{"compound": "tetragonal BaO2", "system": "-1.5% [110] uniaxial strain", "method": "PBEsol", "atomic volume [Å³ per atom]": 16, "experimental value": "unstrained BaO2 (I4/mmm): volume = 16.52 Å³/atom (diffraction)"}
{"compound": "Cu2CdGeSe3Te", "space_group": "Cm, monoclinic", "method": "HSE06", "atomic volume [Å³ per atom]": 25}
{"compound": "Cd3ZnTe4", "space_group": "I-42m, tetragonal", "method": "r2SCAN", "lowest ω_opt(Γ) (< 0 if imaginary) [cm-1]": 38.95}
{"compound": "YCu2Ga2", "space_group": "I4/mmm, tetragonal", "method": "MACE-MPA-0 (machine-learned potential)", "formation energy [eV/atom]": -0.4}
{"compound": "Cu3PS4", "space_group": "Pmn2_1, orthorhombic", "method": "r2SCAN", "atomic volume [Å³ per atom]": 17, "experimental value": "volume = 17.52 Å³/atom (diffraction)"}
{"compound": "In2GeS", "space_group": "I-42d, tetragonal", "method": "optB88-vdW", "formation energy [eV/atom]": -0.3}
{"compound": "Hg2Zn3S2Te3", "space_group": "R3m, rhombohedral", "system": "+4.5% [1-100]/[11-20] shear strain", "method": "optB88-vdW", "ΔE vs. the undeformed cell [meV/atom]": 2.951, "shear stress component [GPa]": 0.824}
{"compound": "LaFe2Si", "space_group": "R-3m, rhombohedral", "method": "MACE-MPA-0 (machine-learned potential)", "atomic volume [Å³ per atom]": 19}